compound, symmetry, case, theory, remark, result, measured
Pd5GaAs(100) slab, "P4/mmm, No. 123", -, RPBE, -, hydrogen adsorption energy calculated with the RPBE functional -0.03 eV, -
Ce2Sn5, "Cmmm, No. 65", -, r²SCAN+rVV10, -, E_form -0.6 eV/atom, -
Ac3Mg2Au3In, "Amm2, No. 38", -, r²SCAN, -, calculated density 9.67 g/cm^3; energy above the convex hull of competing phases -5 meV per atom; cohesive energy 3.70 eV/atom; D(EF) 0.69 per eV per atom, -
Li2MgAl5, "I4/mmm, No. 139", -, r²SCAN, -, majority-minus-minority spin polarisation of the current 0.00 %; lowest intraband plasma frequency over all polarization directions 7.36 eV; maximum plasma frequency over all directions 7.99 eV; product of bulk resistivity and electron mean free path 9.2 10⁻¹⁶ Ω m²; resistivity times electron mean free path along the axis where the product is smallest 8.8 10⁻¹⁶ Ω m²; resistivity–mean free path product along the least favorable axis 10.1 10⁻¹⁶ Ω m², -
Mg2CdSe3, "Cc, No. 9", -, r²SCAN, -, calculated density 4.08 g/cm^3; energy above the convex hull of competing phases 4 meV per atom; cohesive energy 3.25 eV/atom, -
Sr3In2O6, "I4/mmm, No. 139", -, r²SCAN, -, DOS effective mass of electrons mde 0.36 m_e; valence-band DOS effective mass 2.01 m_e; minimum interband spacing to the next-higher band over near-edge electron states 1.95 eV; electron effective mass in the lightest direction 0.29 m_e; heaviest principal electron mass 0.67 m_e; energy separation between the CBM and the opposite-spin conduction band edge 0.00 eV, -
TmAuSn, "F-43m, No. 216", -, r²SCAN, 4f levels left out; without spin-orbit coupling, computed band gap 0.1 eV, -
CoNi7Si8, "P-1, No. 2", -, "r²SCAN, with the LDA for the positron", -, defect-free positron lifetime τ_bulk 116 ps, -
Hf5Ge3(0001) slab, "P6_3/mcm, No. 193", different surface termination, r²SCAN, -, E_surf 1.9 J/m², -
Sr3Ga2As4, C2/c, -, HSEsol, -, E_form -1.0 eV/atom, -
Lu5Si3N, P63/mcm, (0001) surface, r²SCAN, -, E_surf 1.5 J/m², -
Sc2BiO, P4/nmm, -, r²SCAN, -, atomic volume 19 Å³ per atom, -
NiTi8Sn7F48, Fm-3m, -, PBE0, -, computed band gap 4.7 eV, -
Mn3Pt12In, "Im-3m, No. 229", -, r²SCAN, -, compression modulus 223 GPa, -
Hg2CdSeS2, "Cmc2_1, No. 36", -, r²SCAN+rVV10, -, magnetic moment 0.0 μB/atom, -
KSbP2Se6, P21, -, r²SCAN+rVV10, -, atomic volume 27 Å³ per atom, volume = 27.52 Å³/atom (diffraction)